First-principles data

Crystal; Space group; Case; Method; Remark; Result; experiment
Zr3TiN4; Pmmm; +0.8% biaxial strain in the (010) plane; DFT (PBE); -; "density of states within about 0.2 eV of the Fermi level 0.385 states/eV per atom; energy relative to the unstrained cell 2.420 meV/atom; mean in-plane stress, positive in tension 4.274 GPa"; -
Sc3LuN; Pm-3m; -; PET-OMat-S (machine-learned potential); -; formation energy -0.56 eV/atom; -
monoclinic Al6As3PSb2; Cm, No. 8; external pressure of 2 GPa; DFT (PBE); -; calculated smallest direct gap 1.005 eV; -
orthorhombic B2CoFeNi2; Fmm2, No. 42; +1.2% [010] uniaxial strain; RPBE; -; magnetic moment 0.54 μB/atom; -
tetragonal Hg3W; I4/mmm, No. 139; -; DFT (PBE); -; calculated band gap 0.00 eV; -
orthorhombic FeLiO4P; Pnma, No. 62; -; PBE+D2; not the ground state; magnetic moment 0.57 μB/atom; saturation moment per atom 0.6286 μB (orthorhombic olivine, single crystal, in a saturating field, 5 K, pulsed-field magnetization)
trigonal ordered Hf0.8Zr0.2Se2; P-3m1, No. 164; biaxial ε_∥ = -1.6%, (0001) plane; r2SCAN+D3(BJ); -; strain normal to the (0001) plane 0.690 %; -
orthorhombic Bi2Cs2O7V2; Imm2, No. 44; -; PBE+U; -; "lattice constant a 6.125 Å; lattice constant b 10.03 Å; lattice constant c 10.22 Å"; -